Compound; Space group; System; observed; Functional; Remark; Result
hexagonal ordered Si0.5Ge0.5; No. 194; -; -; revPBE; -; "mean density of states in a window of roughly ±0.2 eV centred on EF 0.372 states/eV per atom; average vF 11.37 10⁵ m/s; energy per atom referenced to the P-3m1 structure 328.2 meV atom⁻¹"
rhombohedral Al3AsS3; No. 160; -; -; MACE-MPA-0 (machine-learned potential); without LO-TO splitting; highest Γ-point phonon frequency 298 cm-1
Ni3Sn4; C2/m; -; a = 12.214, b = 4.06, c = 5.219 Å (diffraction, on the paper's own axes), density = 8.65 g/cm³ (298 K); GGA-PBE; -; "lattice parameter along the a axis 12.31 Å; unit cell dimension b 4.101 Å; unit-cell parameter c 5.271 Å; crystal density 8.415 g/cc; mean nearest-neighbour distance 2.612 Å; β (conventional cell) 105.1 °"
LiTiZr2; Pmm2; at 6 GPa; -; GGA-PBE; -; "mean density of states in a window of roughly ±0.2 eV centred on EF 1.267 states/eV per atom; average vF 2.433 10⁵ m/s"